{"compound": "FeB-type TiSi", "space_group": "Pnma", "method": "rev-vdW-DF2", "remark": "doubtful: it includes the strain energy of another functional's geometry", "E_form [eV atom⁻¹]": -0.76, "measured": "formation enthalpy -39.2 kcal/mol (orthorhombic)"}
{"compound": "trigonal RuCoNiAl3", "space_group": "P3m1, No. 156", "method": "MACE-MPA-0 (machine-learned potential)", "E_form [eV atom⁻¹]": -0.64}
{"compound": "hexagonal MoPI", "space_group": "P6_3mc, No. 186", "method": "DFT-LDA", "remark": "doubtful: it includes the strain energy of another functional's geometry", "E_form [eV atom⁻¹]": -0.22}
{"compound": "monoclinic HfSnSe4", "space_group": "P2/m, No. 10", "system": "two-dimensional structure, 1 layer", "method": "GGA-PBE", "remark": "doubtful: it includes the strain energy of another functional's geometry", "E_form [eV atom⁻¹]": -0.79}
{"compound": "BaSrSi4", "space_group": "I-4m2", "method": "vdW-DF-cx", "remark": "doubtful: it includes the strain energy of another functional's geometry", "E_form [eV atom⁻¹]": -0.50}
{"compound": "trigonal GaAlN2", "space_group": "P3m1, No. 156", "method": "DFT-LDA", "remark": "doubtful: it includes the strain energy of another functional's geometry", "E_form [eV atom⁻¹]": -1.27}
{"compound": "Mg4AsBr3Cl2", "space_group": "P-62m", "method": "DFT-LDA", "E_form [eV atom⁻¹]": -1.48}
{"compound": "trigonal SrGeTeS6", "space_group": "P312, No. 149", "method": "r²SCAN", "remark": "doubtful: it includes the strain energy of another functional's geometry", "E_form [eV atom⁻¹]": -0.46}
{"compound": "monoclinic HfSnS4", "space_group": "P2/m, No. 10", "method": "r²SCAN+D3(BJ)", "E_form [eV atom⁻¹]": -1.18}
{"compound": "tetragonal RuPtNi4Si6", "space_group": "I-42m, No. 121", "method": "WC", "remark": "doubtful: it includes the strain energy of another functional's geometry", "E_form [eV atom⁻¹]": -0.31}
{"compound": "hexagonal BN", "space_group": "P-6m2, No. 187", "system": "two-dimensional structure, 1 layer", "method": "DFT-LDA", "E_form [eV atom⁻¹]": -1.51}
{"compound": "cubic Zn4Te3Se", "space_group": "P-43m, No. 215", "method": "GGA-PBE", "E_form [eV atom⁻¹]": -0.51}
{"compound": "Cu3Au-type VPt3", "method": "GGA-PBEsol", "E_form [eV atom⁻¹]": -0.45, "measured": "VPt3 (I4/mmm): formation enthalpy -110 kJ/mol (direct synthesis calorimetry at 1473 K)"}
{"compound": "orthorhombic TiGaSb", "space_group": "Fdd2, No. 43", "method": "GGA-PBEsol", "E_form [eV atom⁻¹]": -0.41}
{"compound": "Bi2O2ClBr", "space_group": "P21/m", "method": "SevenNet-0+D3(BJ) (machine-learned potential)", "E_form [eV atom⁻¹]": -1.40}
{"compound": "TaNbMo2S8", "system": "sheet", "method": "GGA-PBE", "E_form [eV atom⁻¹]": -0.97}
{"compound": "monoclinic AlGa3Sb2Bi2", "space_group": "C2, No. 5", "method": "GGA-PBE", "E_form [eV atom⁻¹]": -0.06}
{"compound": "monoclinic ZnCdSn2O6", "space_group": "Cm, No. 8", "method": "SCAN", "E_form [eV atom⁻¹]": -1.69}
{"compound": "spinel ZnIn2S4", "method": "rSCAN", "remark": "doubtful: it includes the strain energy of another functional's geometry", "E_form [eV atom⁻¹]": -0.84}
{"compound": "MgHg3Te4", "space_group": "I-42m", "method": "GGA-PBE", "remark": "doubtful: it includes the strain energy of another functional's geometry", "E_form [eV atom⁻¹]": -0.32}
{"compound": "trigonal MgZnO2", "space_group": "P3m1, No. 156", "method": "SevenNet-0 (machine-learned potential)", "E_form [eV atom⁻¹]": -2.07}
{"compound": "tetragonal MgZn4O5", "space_group": "I4/mmm, No. 139", "method": "GGA-PBEsol", "E_form [eV atom⁻¹]": -1.64}
{"compound": "rhombohedral AgInTe2", "space_group": "R3m, No. 160", "method": "GGA-PBE", "E_form [eV atom⁻¹]": -0.23, "measured": "AgInTe2 (I-42d): formation enthalpy -123 kJ/mol, or -0.3187 eV/atom"}
{"compound": "orthorhombic ScVB2", "space_group": "Pmn2_1, No. 31", "method": "PET-OMAD-S (machine-learned potential)", "E_form [eV atom⁻¹]": -0.64}
{"compound": "orthorhombic Li2GeO3", "space_group": "Cmc2_1, No. 36", "method": "PW91", "E_form [eV atom⁻¹]": -1.94}
{"compound": "rock-salt BaSe", "method": "r²SCAN", "E_form [eV atom⁻¹]": -2.39, "measured": "formation enthalpy -89 kcal/mol (298.15 K)"}
{"compound": "rhombohedral In2AlGaO6", "space_group": "R3, No. 146", "method": "r²SCAN", "E_form [eV atom⁻¹]": -2.22}
{"compound": "YRe2SiC", "space_group": "Cmcm", "method": "MS2", "remark": "doubtful: it includes the strain energy of another functional's geometry", "E_form [eV atom⁻¹]": -0.37}
{"compound": "orthorhombic GaAl4As5", "space_group": "Imm2, No. 44", "method": "PET-OMat-S+D3(BJ) (machine-learned potential)", "E_form [eV atom⁻¹]": -0.39}
{"compound": "trigonal Cd2AsCl", "space_group": "P3m1, No. 156", "method": "GGA-PBEsol", "E_form [eV atom⁻¹]": -0.32}
{"compound": "MnFeCo", "space_group": "Fmm2", "method": "GGA-PBE", "remark": "doubtful: it includes the strain energy of another functional's geometry", "E_form [eV atom⁻¹]": 0.12}
{"compound": "monoclinic Cd2InSbS4Br2", "space_group": "Cm, No. 8", "method": "GGA-PBEsol", "remark": "doubtful: it includes the strain energy of another functional's geometry", "E_form [eV atom⁻¹]": -0.59}